First-principles data

Compound, Symmetry, System, Method, Remark, Volume [Å³ per atom], experiment
C15 ZrMo2, Fd-3m, -, EAM (force field), -, 18.1, volume 18.36 Å³/atom (diffraction)
In3Ga4N3As4, R3m, -, PET-OMat-S (machine-learned potential), -, 20.4, -
Hf₅MoCo₄, "P4/mmm, tetragonal", -, r2SCAN meta-GGA, -, 16.4, -
SnCl₃Br, "Pmn2₁, orthorhombic", under 1 GPa pressure, r²SCAN+D3(BJ), -, 29.4, -
ordered HgSn₀.₅Ge₀.₅P₂, "I4̄, tetragonal", -, MACE-MPA-0 (machine-learned potential), -, 24.4, -
BaSrRhPb, R3m, -, PET-OMat-S (machine-learned potential), -, 41.1, -
Sc₄CSeS₂, "F222, orthorhombic", -, GGA-PBEsol, -, 16.8, -
WAlCu, I4mm, -, r²SCAN+rVV10, -, 13.8, -
GeCu2O4, C2/c, -, MACE-MPA-0 (machine-learned potential), doubtful: it relaxed to a cell whose proportions differ from the given one's by over 8%, 12.2, -
Bi₂O₂Se, "I4/mmm, tetragonal", -, GGA-PBEsol, -, 18.2, volume 18.49 Å³/atom (diffraction)
PdTe, "Fm3̄m, cubic", -, optB88-vdW, -, 22.8, PdTe (P63/mmc): volume 21.17 Å³/atom (diffraction)
Ca₂AuCu₄As₃, "P4̄m2, tetragonal", -1.2% equibiaxial strain in (001), GGA-PBEsol, -, 17.3, -